{"compound": "SiGe", "space_group": "P21/m", "system": "+2% biaxial strain in the (001) plane", "method": "MACE-MPA-0 (machine-learned potential)", "cell volume per atom [Å^3/atom]": 22.4}
{"compound": "cubic ThPdSn", "space_group": "F-43m", "method": "AM05", "cell volume per atom [Å^3/atom]": 25.2}
{"compound": "hexagonal KMnZn3F9", "space_group": "P-6c2", "method": "r2SCAN meta-GGA", "largest on-site spin moment [μB]": 4.630}
{"compound": "PdNiGeSi", "space_group": "Pm", "system": "+2.4% uniaxial strain along [100]", "method": "DFT (PBEsol)", "cell volume per atom [Å^3/atom]": 13.8}
{"compound": "rhombohedral ordered CdS0.5Se0.5", "space_group": "R3m", "method": "HSE06@PBE", "calculated direct band gap [eV]": 1.512}
{"compound": "cubic CdNi3Sn4O12", "space_group": "Im-3", "method": "PBE+U", "largest on-site spin moment [μB]": 1.780}
{"compound": "spinel cobalt(II,III) sulfide", "system": "(001) plane strained biaxially by +1%", "method": "DFT (PBEsol)", "cell volume per atom [Å^3/atom]": 14.0, "measured": "unstrained Co3S4 (Fd-3m): volume 14.84 Å³/atom (diffraction)"}
{"compound": "monoclinic InGaAlN3", "space_group": "Cm", "method": "PBE+D3", "remark": "doubtful", "mh* (harmonic average over directions) [mₑ]": 0.470}
{"compound": "orthorhombic IrNi5Cu2Al8", "space_group": "Cmmm", "system": "(001) plane strained biaxially by -1%", "method": "DFT (PBEsol)", "D(E) averaged from about 0.4 eV below to about 0.4 eV above EF [states/eV per atom]": 0.353, "E_strained − E_unstrained [meV atom⁻¹]": 2.604, "direction-averaged in-plane stress σip (positive for tension) [GPa]": -3.538}
{"compound": "orthorhombic PbRuO4", "space_group": "Cmmm", "system": "pressurized to 12 GPa", "method": "DFT (PBE)", "distance from lead to the furthest atom in its first coordination sphere [Å]": 2.163, "volumetric strain [%]": -7.293}
{"compound": "cubic titanium monoarsenide (TiAs)", "space_group": "Fm-3m", "method": "r2SCAN meta-GGA", "D(E) averaged from about 0.2 eV below to about 0.2 eV above EF [states/eV per atom]": 0.759, "Fermi velocity averaged over the Fermi surface [10⁵ m/s]": 4.549, "Voigt–Reuss–Hill shear modulus [GPa]": 70.79, "E_VRH [GPa]": 178.8, "relative energy E_rel (reference: P63/mmc structure) [meV atom⁻¹]": 100.9, "Poisson's ratio (Hill)": 0.263}
{"compound": "cubic ordered SrZr0.5Ti0.5O3", "space_group": "Fm-3m", "system": "cell parameters taken from Ba2ZrTiO6", "method": "GW (G0W0 from PBE)", "calculated band-gap energy [eV]": 3.70}
{"compound": "monoclinic NaInV2O6", "space_group": "C2/c", "method": "PBE+U", "largest on-site spin moment [μB]": 0.000}
{"compound": "Fe2Pt3Co3", "space_group": "P4mm", "method": "SevenNet-l3i5 (machine-learned potential)", "cell volume per atom [Å^3/atom]": 12.8}
{"compound": "rhombohedral Ba2LaTaO6", "space_group": "R-3", "system": "(0001) plane strained biaxially by +3%", "method": "DFT (PBE)", "ε⊥ (normal to the (0001) plane) [%]": -2.442}
{"compound": "fluorite-type SnO2", "space_group": "Fm-3m", "method": "r2SCAN meta-GGA", "cell volume per atom [Å^3/atom]": 10.9, "measured": "SnO2 (P42/mnm): volume 11.92 Å³/atom (diffraction)"}
{"compound": "trigonal Sc2Ge2Se5", "space_group": "P-3m1", "method": "DFT (PBEsol)", "calculated band-gap energy [eV]": 0.75}
{"compound": "orthorhombic SiS2", "space_group": "Ibam", "method": "GW (G0W0 from PBE)", "calculated band-gap energy [eV]": 4.55}
{"compound": "YNbO4", "space_group": "P-4m2", "system": "at 12 GPa", "method": "MACE-MPA-0 (machine-learned potential)", "cell volume per atom [Å^3/atom]": 11.1, "measured": "YNbO4 (C2/c) at ambient pressure: volume 12.36 Å³/atom (diffraction)"}
{"compound": "trigonal InCuSnBi", "space_group": "P3m1", "method": "rev-vdW-DF2", "calculated band-gap energy [eV]": 0.00}
{"compound": "orthorhombic Ba2VGaO5", "space_group": "Ima2", "method": "PBE+U", "calculated Eg sampled on the k-grid (possibly larger than the full-zone gap, set to 0 when less than 0.1 eV) [eV]": 1.62}
{"compound": "hexagonal WReS2Se2", "space_group": "P-6m2", "method": "rev-vdW-DF2", "cell volume per atom [Å^3/atom]": 18.8}
{"compound": "platinum(IV) selenide (PtSe2)", "system": "atomically thin sheet, in-plane uniaxial ε = +4%, ⊥ shortest lattice translation, other dimensions kept constant", "method": "DFT (PBEsol)", "mean nearest-neighbour distance [Å]": 2.507, "thickness between the outermost atoms [Å]": 2.511, "smallest first-neighbour distance of platinum [Å]": 2.507, "distance from platinum to the furthest atom in its first coordination sphere [Å]": 2.530}
{"compound": "InSbTe3", "system": "atomically thin sheet, biaxially strained in plane by +1%", "method": "DFT (PBEsol)", "remark": "doubtful", "IP [eV]": 4.94}
{"compound": "SnSiO4", "space_group": "P63mc", "system": "on the lattice of GeSiO4", "method": "LDA+U", "remark": "doubtful: this method may have relaxed the cell to another structure than the given one", "effective mass of electrons [mₑ]": 0.92}
{"compound": "trigonal HfW2N3", "space_group": "P-3m1", "system": "pressurized to 16 GPa", "method": "DFT (PBE)", "unit cell dimension a [Å]": 3.036, "cell parameter along the c axis [Å]": 7.711, "volumetric mass density [g/cc]": 15.86, "mean nearest-neighbour distance [Å]": 2.152, "smallest first-neighbour distance of tungsten [Å]": 2.131, "distance from tungsten to the furthest atom in its first coordination sphere [Å]": 2.221}
{"compound": "MgSnO2", "space_group": "P3m1", "system": "on the lattice of MgZnO2", "method": "DFT-LDA", "D(E) averaged from about 0.2 eV below to about 0.2 eV above EF [states/eV per atom]": 0.122}
{"compound": "cubic Cr3Ga", "space_group": "Pm-3n", "method": "r2SCAN meta-GGA", "D(E) averaged from about 0.2 eV below to about 0.2 eV above EF [states/eV per atom]": 0.677}
{"compound": "trigonal niobium subcarbide (Nb2C)", "space_group": "P-3m1", "system": "cell parameters taken from Sc2C", "method": "PET-OMAD-S (machine-learned potential)", "elastic modulus C11 [GPa]": 151.3, "elastic modulus C12 [GPa]": 2.08, "elastic modulus C13 [GPa]": -69.46, "elastic modulus C33 [GPa]": 90.19, "elastic modulus C44 [GPa]": -7.48}
{"compound": "rhombohedral elemental antimony", "space_group": "R-3m", "system": "(0001) plane strained biaxially by -1.2%", "method": "PET-OMat-S (machine-learned potential)", "cell volume per atom [Å^3/atom]": 31.7, "measured": "unstrained Sb (R-3m): volume 30.21 Å³/atom (299 K, diffraction)"}
{"compound": "monoclinic Si5C3", "space_group": "Cm", "system": "(001) plane strained biaxially by -1.6%", "method": "r2SCAN meta-GGA", "unit cell dimension a [Å]": 10.55, "lattice constant b [Å]": 3.171, "cell parameter along the c axis [Å]": 5.995, "volumetric mass density [g/cc]": 2.953, "mean nearest-neighbour distance [Å]": 1.847, "smallest first-neighbour distance of silicon [Å]": 1.862}
{"compound": "orthorhombic lead monoxide", "system": "shear strain of +2.25% between the [001] and [100] directions", "method": "PBE+D3(BJ)", "mean nearest-neighbour distance [Å]": 2.262, "smallest first-neighbour distance of lead [Å]": 2.262, "distance from lead to the furthest atom in its first coordination sphere [Å]": 2.502}